DFT results

Compound & Symmetry & System & Method & Remark & Result & experimental value \\
\hline
La$_{2}$Rh$_{4}$CoBi$_{3}$ & P$\bar{4}$m2 & - & HSE06 & doubtful & spin polarisation near the Fermi level 15.32 % & - \\
Zr$_{2}$MnSi$_{2}$ & C2/m & - & r2SCAN+rVV10 & - & volume 16.1 Å³ per atom & - \\
MgScRhPt & F$\bar{4}$3m & - & PBEsol & - & elastic constant C44 75.56 GPa; Poisson's ratio (Hill average) 0.373; longitudinal speed of sound in a polycrystal 4.527 km/s; transverse speed of sound in a polycrystal 2.037 km/s; elastic Debye temperature 273.0 K & - \\
Fe$_{4}$Pt & I4/m & ferromagnetic alignment & PBEsol & - & largest spin moment on one atom 2.597 μB; density of states within about 0.4 eV of the Fermi level 0.832 states/eV per atom; spin polarisation near the Fermi level -24.74 % & - \\
Zr4Ni5Ag3Sn4 & P-43m & on the lattice of Zr4Ag3Pd5Sn4 & MS2 & - & density of states within about 0.4 eV of the Fermi level 0.397 states/eV per atom & - \\
Ni$_{2}$AgCu$_{5}$ & Pmm2 & uniaxial ε_[100] = -3%, ε$_{⊥}$ = 0 & HSE06 & - & density of states within about 0.2 eV of the Fermi level 0.307 states/eV per atom; energy relative to the unstrained cell 8.158 meV/atom; uniaxial stress, positive in tension -7.175 GPa & - \\
FeCoNi$_{6}$ & P4/mmm & - & PET-OMat-S (machine-learned potential) & - & volume 10.9 Å³ per atom & - \\
α-Mg2V2O7 & P21/c & -3% uniaxial strain along [010], other dimensions held & LDA & - & energy relative to the unstrained cell 5.779 meV/atom; uniaxial stress, positive in tension -5.435 GPa & - \\
RbTaF6 & R-3m & - & HSE06+BSE & - & median energy of the optical transitions 12.91 eV & - \\
YNiMn & Pmma & - & MACE-MPA-0 (machine-learned potential) & doubtful: it relaxed to a cell whose proportions differ from the given one's by over 8% & formation energy -0.10 eV per atom & - \\
TiMoNiAl$_{5}$ & P2 & - & HSE06 & doubtful: it includes the strain energy of another functional's geometry & formation energy -0.36 eV per atom & - \\
Sc$_{4}$CSb$_{2}$ & I4/mmm & - & r2SCAN & - & formation energy -1.03 eV per atom & - \\
PtAl3 & P63/mmc & - & HSE03 & - & volume 15.9 Å³ per atom & - \\
PoCl2 & P4/mmm & started as Pmmm & LDA & - & volume 27.2 Å³ per atom & PoCl2 (Pmmm): volume = 23.77 Å³/atom (diffraction) \\
carbon dioxide (CO$_{2}$) & P4$_{2}$/mnm & - & HSE06+D3 & - & electron effective mass 0.71 electron masses & - \\
BaIrPtSe6 & P312 & - & HSE06 & - & density of states within about 0.2 eV of the Fermi level 0.535 states/eV per atom & - \\
MnCo$_{2}$Se$_{4}$ & C2/m & - & r2SCAN & - & density of states within about 0.2 eV of the Fermi level 0.199 states/eV per atom; spin polarisation near the Fermi level 97.74 %; largest spin moment on one atom 4.129 μB & - \\
Sc$_{4}$AsTe$_{2}$Se & I4/mmm & - & PBEsol & - & density of states within about 0.2 eV of the Fermi level 0.488 states/eV per atom & - \\
C$_{6}$H$_{16}$ClIN$_{2}$Zn & C2/c & - & rVV10 & - & calculated band gap 4.22 eV & - \\
V$_{6}$NiP & P$\bar{3}$ & - & PBEsol & - & density of states within about 0.4 eV of the Fermi level 1.089 states/eV per atom; shear modulus (Hill average) 108.5 GPa; Young's modulus (Hill average) 279.8 GPa; highest zone-centre vibration of the computed cell 351.6 cm⁻¹; energy relative to the Pm-3 order -31.72 meV/atom; Poisson's ratio (Hill average) 0.289 & - \\
Ba$_{6}$Zn$_{2}$HgIn$_{3}$ & Immm & - & MS-B86bl & - & calculated band gap 0.00 eV & - \\
Zr$_{2}$PtIr$_{3}$Si$_{4}$ & P$\bar{4}$m2 & - & PET-OMat-S (machine-learned potential) & - & volume 16.0 Å³ per atom & - \\
Y$_{3}$Si$_{5}$N$_{9}$O & Pbcm & - & HSE06 & - & volume 11.8 Å³ per atom & volume = 11.82 Å³/atom (150 K, diffraction) \\
TiCr2AlC2 & P63/mmc & - & r2SCAN & doubtful: it includes the strain energy of another functional's geometry & formation energy -0.42 eV per atom & - \\
Sn$_{2}$LaTaO$_{6}$ & R$\bar{3}$ & - & r2SCAN & - & volume 15.4 Å³ per atom & - \\
Cr2TaHfC4 & P2/m & - & PBEsol & not the ground state & longitudinal speed of sound in a polycrystal 6.793 km/s; transverse speed of sound in a polycrystal 4.002 km/s; elastic Debye temperature 613.5 K & - \\
ordered Hf$_{3.5}$Ti$_{0.5}$CN & Pmm2 & - & BEEF-vdW & - & density of states within about 0.4 eV of the Fermi level 0.510 states/eV per atom & - \\
Hf4TiNbN6 & P3m1 & - & LAK & doubtful: it includes the strain energy of another functional's geometry & formation energy -1.69 eV per atom & - \\
PdSBr & C2/m & +3% biaxial strain in the (001) plane, other dimensions held & vdW-DF-cx & - & energy relative to the unstrained cell 11.63 meV/atom; mean in-plane stress, positive in tension 2.575 GPa & - \\
alpha-CF4 & C2/c & at 2 GPa & r2SCAN0 & - & calculated smallest direct gap 13.72 eV & - \\
ordered Ba$_{0.5}$Sr$_{0.5}$O & P4/mmm & - & HISS & - & elastic constant C33 159.2 GPa; elastic constant C44 46.11 GPa; Poisson's ratio (Hill average) 0.268; longitudinal speed of sound in a polycrystal 5.226 km/s; transverse speed of sound in a polycrystal 2.944 km/s; elastic Debye temperature 364.8 K & - \\
SnGeBi4Se8 & - & sheet, +4% biaxial strain in its plane & LDA & doubtful & work function 5.97 eV & - \\